First-principles data

Boltzmann equation in r²SCAN run on orthorhombic ZnZrN₂ in #33, temperature: 300, grain: 20 finished: isotropic average of the lattice thermal conductivity tensor at room temperature (Boltzmann transport, r2SCAN meta-GGA) = 14.66 W m-1 K-1, κ_lat along the lowest-conductivity axis (T = 300 K, BTE, r²SCAN) = 13.18 W m-1 K-1, anisotropy factor κ_lat(max)/κ_lat(min) at room temperature from the BTE with the r2SCAN meta-GGA = 1.24, average phonon linewidth-to-frequency ratio at room temperature from the Boltzmann transport equation with r2SCAN = 1.30 %, wave-like tunneling fraction of the lattice thermal conductivity at room temperature from the Boltzmann transport equation with r2SCAN = 2.00 %, r²SCAN κl,avg at room temperature and grain size d = 20 nm = 4.75 W m-1 K-1
r2SCAN run on trigonal Mg₂Ga₂Se₂S₃ in #164 finished: rigidity modulus = 19 GPa, elastic modulus (E) = 47 GPa
r2SCAN run on hexagonal CaLa₂Cu₆ in #191 finished: average volume per atom = 20 Å³/atom
r²SCAN with the gap of HSE06, with independent particles run on tetragonal AgCuCdGeSe₄ in #82 finished: maximum refractive index over all polarization directions at a wavelength of 1550 nm = 3.08
HSE06 run on Ta2Mo2O11 in R-3m finished: calculated band gap = 4.1 eV
r²SCAN+U with independent particles and r²SCAN+U's gap, where absorption reaches 1 per μm run on cubic Sr₃V₅O₁₂ in #230, gap: own, wavelength: 700, thickness: 500 finished: photon energy at α = 1 × 10⁴ cm⁻¹ = 0.45 eV
HSE06, with r²SCAN's spin-orbit correction run on orthorhombic SrSCl in #71 finished: calculated photodiode band gap = 3.11 eV
r2SCAN run on orthorhombic Li₂PtO₂ in #71 finished: density ρ = 7.66 g cm⁻³, energy relative to the most stable decomposition products = 27 meV per atom, energy of cohesion = 4.37 eV/atom
HSE06 run on Ba2MnO3 in C2/c finished: calculated band gap = 3.2 eV
Boltzmann equation in r²SCAN+U, with Rh's mass set to 69.7 run on 3R-CuRhO₂, temperature: 300, mass of: Rh, mass: 69.7 finished: average lattice thermal conductivity at room temperature (BTE, r2SCAN+U) with the atomic mass of one element changed = 75.22 W m-1 K-1, κL along the highest-κL direction with one element's mass modified (BTE, r²SCAN+U, 300 K) = 78.68 W m-1 K-1, κ_lat along the lowest-conductivity axis (T = 300 K, BTE, r²SCAN+U, mass of one atomic species changed) = 68.32 W m-1 K-1, r²SCAN+U Boltzmann-transport phonon thermal conductivity anisotropy factor (maximum/minimum) at room temperature with one element's atomic mass altered = 1.15, average isotopically pure lattice thermal conductivity at room temperature (BTE, r2SCAN+U, atomic mass of one element modified) = 77.68 W m-1 K-1, average frequency-normalised phonon broadening at room temperature from Boltzmann transport in r2SCAN+U with a modified mass for one element = 0.74 %
r2SCAN run on orthorhombic calcium zirconate finished: magnetization M = 0.0 Bohr magnetons per atom
r²SCAN, from the optical spectrum run on LaC in P-1 finished: Drude plasma frequency = 2.94 eV
HSE06 run on ScAlO3 perovskite in Pnma finished: calculated band gap = 6.6 eV
r²SCAN+DMFT at 600 K with a fixed double counting, paramagnetic, with an assumed rate for phonons run on D03 Fe3Ga in Fm-3m finished: ρ_DMFT(600 K) = 182 μΩ·cm, paramagnetic-state thermoelectric power at 600 K from dynamical mean-field theory = -8 μV/K
r²SCAN, at 300 K with vibrations run on D022 NbPd3 in I4/mmm finished: V(300 K) from r2SCAN with phonon contributions = 15.41 Å³/atom [observed: volume = 15.01 Å³/atom (diffraction)]
r2SCAN run on tetragonal Zr₄TiN₅ in #87 finished: ΔHf = -1.9 eV/atom
r2SCAN run on (0001) rhombohedral In₄C₃ surface in #166 finished: WF = 3.1 eV
r2SCAN run on orthorhombic GaAl₃N₄ in #31 finished: rigidity modulus = 128 GPa, elastic modulus (E) = 318 GPa
HSE06 run on tetragonal ZrOTe in #129, carriers: holes finished: smallest eigenvalue of the hole effective mass tensor (HSE06, spin-orbit interaction neglected) = 0.32 m_0, HSE06 hole effective mass along the heaviest direction without SOC = 1.41 m_0, assured hole density-of-states effective mass (HSE06, without SOC) = 2.63 m_0, non-SOC HSE06 hole complexity factor = 15.1, assured hole Fermi surface complexity factor (HSE06, without SOC) = 15.1, minimum vertical separation between the two highest valence bands near the VBM (HSE06 without SOC) = 0.00 eV
perturbation theory (r²SCAN) run on rhombohedral HgCd₄Se₅ in #160 finished: ε_inf specified in the AMSET settings = 7.7
r2SCAN run on tetragonal KNb₄O₆ in #123 finished: B0 = 197 GPa
PBEsol run on TiV2 in I4/mmm finished: rigidity modulus = 37 GPa, elastic modulus (E) = 104 GPa
r2SCAN run on cubic YF₃ (yttrium fluoride) in #221 finished: magnetization M = 0.0 Bohr magnetons per atom
phonons alone in r²SCAN, at 300 K run on tetragonal ZrNb₂Pd₉ in #139 finished: electronic mean free path ℓ at room temperature from r²SCAN, with any spin–orbit coupling correction included = 16.3 nm, r2SCAN electron-phonon resistivity at room temperature, SOC-corrected where applicable = 12.03 μΩ·cm
an independent-particle absorption spectrum (r²SCAN, shifted to HSE06's gap) run on orthorhombic K₂CuSb in #63, gap: HSE06, wavelength: 589, thickness: 500 finished: calculated absorption onset relative to the band gap = 0.46 eV, real part of the complex refractive index at 589 nm = 3.04, double refraction for 589 nm light = 0.576
r²SCAN+rVV10 run on YbPSe3 in R-3 finished: magnetization M = 0.0 Bohr magnetons per atom
r2SCAN run on orthorhombic NaPrPb in #62 finished: average volume per atom = 31 Å³/atom
r²SCAN+rVV10 run on (12-1) monoclinic PS₂ surface in #4 finished: E_surf = 0.2 J m-2
r2SCAN run on tetragonal NbW₄Si₁₀ in #139 finished: rigidity modulus = 191 GPa, elastic modulus (E) = 446 GPa
r²SCAN+rVV10 run on tetragonal CuGaGeTe₄ in #82 finished: magnetization M = 0.0 Bohr magnetons per atom
Boltzmann equation in r²SCAN+rVV10 run on rhombohedral ScIn₃S₆ in #146 finished: wave-like tunneling fraction of the lattice thermal conductivity at room temperature from the Boltzmann transport equation with r2SCAN = 8.00 %, anisotropy factor κ_lat(max)/κ_lat(min) at room temperature from the BTE with the r2SCAN meta-GGA = 1.19, κ_lat along the lowest-conductivity axis (T = 300 K, BTE, r²SCAN) = 2.83 W m-1 K-1, average phonon linewidth-to-frequency ratio at room temperature from the Boltzmann transport equation with r2SCAN = 2.80 %, isotropic average of the lattice thermal conductivity tensor at room temperature (Boltzmann transport, r2SCAN meta-GGA) = 3.00 W m-1 K-1
r2SCAN run on (211) tetragonal HgCd₂ surface in #139 finished: E_surf = 0.5 J m-2